First-principles data

r²SCAN predicts that BaTe3O7 (P2_1/c) has a hole effective mass at 8° from the normal to the bc plane of 12 m_0, a hole effective mass along the b axis of 14 m_0 and a hole effective mass at 8 degrees from the crystallographic c direction of 24 m_0.

r²SCAN gives CDO-type zeolite SiO2 (Cmcm) a mh* along c of 1.3 m_0, a hole mass along the a-axis of 3.0 m_0 and a hole effective mass along the b axis of 20 m_0.

r²SCAN gives Ba3H5I (Cmcm) a hole mass along the a-axis of 0.63 m_0, a mh* along c of 1.4 m_0 and a hole effective mass along the b axis of 6.4 m_0.

r²SCAN gives melilite-type Be2LiNa2F7 a hole effective mass in the ab plane of 17 m_0 and a mh* along c of 3.6 m_0.

r2SCAN+rVV10 gives GaKGe2F8 (P-1) a hole effective mass at 7 degrees from the crystallographic c direction of 1.0 m_0, a hole effective mass at 21° from the normal to the bc plane of 5.4 m_0 and an effective mass of holes at 20° to the b-axis of 16 m_0.

r2SCAN+U predicts that VZrCa2O6 (C2/m) has a hole effective mass along the b axis of 5.6 m_0 and a mh* along c of 8.9 m_0.

r²SCAN predicts that La3BO3N2 (Pnma) has a mh* along c of 1.3 m_0, a hole effective mass along the b axis of 2.0 m_0 and a hole mass along the a-axis of 3.1 m_0.

r²SCAN gives TiLiCsO3 (Cmcm) a mh* along c of 1.3 m_0, a hole effective mass along the b axis of 8.0 m_0 and a hole mass along the a-axis of 8.7 m_0.

r²SCAN gives Na2Te2O5 (C2/c) a mh* along c of 0.93 m_0 and a hole effective mass along the b axis of 0.98 m_0.

r2SCAN+U+rVV10 gives WTl3Br2Cl6 (P-1) a hole effective mass at 29° from the normal to the bc plane of 0.42 m_0, an effective mass of holes in the [11−1] direction of 2.3 m_0 and an effective mass of holes in a direction inclined at 8° to [011] of 2.5 m_0.

r²SCAN gives Na2PbNpF8 (Pmmm) a hole mass along the a-axis of 10 m_0.

r²SCAN predicts that Hf2ON2 (P1) has an effective mass of holes in the [1−10] direction of 1.3 m_0, an out-of-plane hole effective mass (⊥ ab) of 1.5 m_0 and an effective mass of holes in a direction inclined at 2° to [110] of 3.2 m_0.

r²SCAN predicts that ZrO2 (Pnma) has a hole mass along the a-axis of 1.1 m_0, a hole effective mass along the b axis of 1.4 m_0 and a mh* along c of 12 m_0.

r²SCAN gives Na4PdGeO6 (C2) an effective hole mass along a direction 7° from the a axis of 5.2 m_0, a hole effective mass along the b axis of 5.5 m_0 and a valence-band hole effective mass at an angle of 7° to the reciprocal axis c* of 12 m_0.

r²SCAN gives AgNd4LiO8 (Cmmm) a mh* along c of 1.8 m_0, a hole mass along the a-axis of 1.8 m_0 and a hole effective mass along the b axis of 4.0 m_0.

r²SCAN gives α-PbGe4O9 a hole effective mass in the ab plane of 12 m_0 and a mh* along c of 4.9 m_0.

r2SCAN+rVV10 predicts that PbRa2Se3 (Immm) has a hole effective mass along the b axis of 0.60 m_0, a mh* along c of 1.6 m_0 and a hole mass along the a-axis of 1.9 m_0.

r2SCAN+rVV10 predicts that AuP10 (P-1) has a hole mass 19° off the (010) normal of 0.58 m_0, an effective mass of holes in a direction inclined at 7° to [10−1] of 2.2 m_0 and an effective hole mass along a direction 30° from the a axis of 22 m_0.

r2SCAN+rVV10 gives MgLiFrSe2 (I-4m2) a hole effective mass in the ab plane of 2.6 m_0 and a mh* along c of 2.1 m_0.

r2SCAN+rVV10 predicts that HfLi2Rb2Te4 (C222) has a hole effective mass along the b axis of 0.54 m_0, a mh* along c of 0.77 m_0 and a hole mass along the a-axis of 0.91 m_0.

r²SCAN gives Hf2NpNa3N6 (C2/m) an effective mass of holes in a direction inclined at 7° to [101] of 1.8 m_0, a hole effective mass along the b axis of 2.2 m_0 and an effective mass of holes in a direction inclined at 4° to [10−1] of 3.7 m_0.

r2SCAN+rVV10 gives 3R-WSe2 (R3m) a hole effective mass in the ab plane of 0.80 m_0 and a mh* along c of 0.94 m_0. When WSe2 (1H monolayer, P63/mmc) is measured, the hole mass is 0.4 m_e (monolayer, doped, scanning SET compressibility). When WSe2 (monolayer, P63/mmc) is measured, the hole mass is 0.45 m_e (monolayer, temperature dependence of Shubnikov-de Haas oscillation amplitude).

r2SCAN+rVV10 gives Tl2HfBr4F2 (C2/m) an effective mass of holes in a direction inclined at 20° to [101] of 0.73 m_0, an effective mass of holes in a direction inclined at 17° to [10−1] of 2.8 m_0 and a hole effective mass along the b axis of 3.5 m_0.

r²SCAN gives WLiNa3O5 (P-1) an effective mass of holes at 2° to the b-axis of 1.8 m_0 and a hole effective mass at 3° from the normal to the bc plane of 13 m_0.